DFT results

| Compound | Symmetry | Case | Method | Remark | Magnetic moment [μB per atom] | measured |
|---|---|---|---|---|---|---|
| MgVI4 | R-3m | - | optB88-vdW+U | - | 0.50 | - |
| Sr<sub>2</sub>FeAuP<sub>2</sub> | P-6m2 | - | PBEsol | not the ground state | 0.40 | - |
| MnPd<sub>2</sub>Pb | Fm-3m | +2.4% (001) biaxial strain, out-of-plane dimension fixed | LAK | - | 1.12 | - |
| NiPd | R-3m | - | HSE06 | - | 0.73 | - |
| TaMoS3Te | P3m1 | +1% biaxial strain in the (0001) plane | LDA | - | 0.00 | - |
| WIrTiAl | F-43m | same cell size and shape as NbIrTiAl | HSE06 | - | 0.49 | - |
| MnFe2Ni | I4/mmm | +2% biaxial strain in the (001) plane, other dimensions held | LDA | doubtful | 0.49 | - |
| NbV3Au4 | I4/mmm | - | LDA | doubtful: the run may have ended in a false, metastable or unconverged electronic or spin state | 0.00 | - |
| stannite-type Cu<sub>2</sub>MnSnSe<sub>4</sub> | - | - | r²SCAN+rVV10 | - | 0.62 | - |
| Fe<sub>2</sub>Co<sub>3</sub>Ge | P-3m1 | -3% uniaxial deformation along [0001] | r²SCAN | - | 1.82 | - |
| Rh3NiAl2 | P4/mmm | - | LDA | - | 0.26 | - |
| VAu<sub>5</sub> | Amm2 | - | r²SCAN | - | 0.46 | - |
| Heusler FeCo<sub>2</sub>Ge | - | - | LDA | - | 1.30 | saturation moment per atom 1.498 μB (polycrystal, saturation magnetization) |
| EuC<sub>2</sub> | I4/mmm | +3% (001) biaxial strain | HSE06 | - | 2.33 | unstrained EuC2 (C2/c): saturation moment per atom 2.233 μB (ceramic, 2.5 K, vibrating sample magnetometry up to 14 T) |
| HfMnAu<sub>4</sub> | P4/mmm | - | rSCAN | - | 0.70 | - |
| CoMn2Ni | P4/mmm | on the lattice of CoPt2Ni | r²SCAN+SOC | - | 2.55 | - |
| FeB | Cmcm | - | r²SCAN+SOC | - | 0.96 | FeB (beta-FeB type, Pnma): saturation moment per atom 0.55 μB (4 K, magnetometry) |
| ordered VS<sub>1.5</sub>Se<sub>0.5</sub> | Pm | - | rVV10 | - | 0.23 | - |
| O | P4<sub>2</sub>/mnm | at 4.5 GPa | mTASK | - | 1.00 | - |
| TiV<sub>2</sub>Co<sub>6</sub>Sn<sub>3</sub> | Immm | - | LDA | - | 0.56 | - |
| corundum-type V2O3 | R-3c | +2.4% uniaxial strain along [0001] | PBEsol | - | 0.44 | - |
| B19 TiAu martensite | - | - | LDA | - | 0.11 | - |
| YZn3Co2 | Cmmm | - | LDA | - | 0.28 | - |
| MnFe<sub>2</sub>In | Fm-3m | - | r²SCAN | not the ground state | 2.15 | - |
| CrPdFe2Ni2 | Imm2 | - | PBEsol | not the ground state; doubtful: two programs disagree under PBEsol | 0.51 | - |
| BaSrIrNiO6 | F-43m | - | PBEsol+SOC | - | 0.44 | - |
| Pr<sub>2</sub>Sn<sub>2</sub>O<sub>5</sub>S<sub>2</sub> | I4/mmm | - | HISS | - | 0.36 | - |
| AgO2F6 | P-1 | at 1 GPa | rVV10 | - | 0.11 | - |
| Fe<sub>5</sub>Al<sub>4</sub>Si | P4/mmm | -3% (110) biaxial strain | HSE06 | doubtful: the cell isn't fully relaxed | 0.45 | - |
| PbCrF<sub>6</sub> | R-3 | same cell size and shape as PbMoF<sub>6</sub> | LDA+U+SOC | - | 0.25 | - |
| CoPtNi<sub>2</sub>N | P4/mmm | - | rev-vdW-DF2+SOC | not the ground state | 0.00 | - |
| L21 MnCo<sub>2</sub>Sn | - | +3% (001) biaxial strain | PBEsol | - | 1.26 | MnCo2Sn (Fm-3m): net moment 1.26 μB/atom (at 5 K, by SQUID magnetometry, on a polycrystal) |